Computed values

formula & space group & functional & result & experiment \\
\hline
rock-salt zirconium carbide & - & DFT-PBE & elastic constant C44 153.5 GPa; Poisson's ratio (Hill average) 0.205; longitudinal speed of sound in a polycrystal 8.198 km/s; transverse speed of sound in a polycrystal 4.995 km/s; elastic Debye temperature 697.2 K & C44 = 160 GPa (roughly, at room temperature, from phonon dispersion curves), Poisson's ratio = 0.2, longitudinal speed of sound = 8.24 km/s (298 K), Debye temperature = 690 K (NaCl type, from elastic constants) \\
HfZrMoN3 & P3m1 & PET-OMat-S (machine-learned potential) & elastic constant C44 177.0 GPa; highest zone-centre vibration of the computed cell 543.2 cm⁻¹; Poisson's ratio (Hill average) 0.338; longitudinal speed of sound in a polycrystal 6.065 km/s; transverse speed of sound in a polycrystal 3.000 km/s; elastic Debye temperature 446.6 K & - \\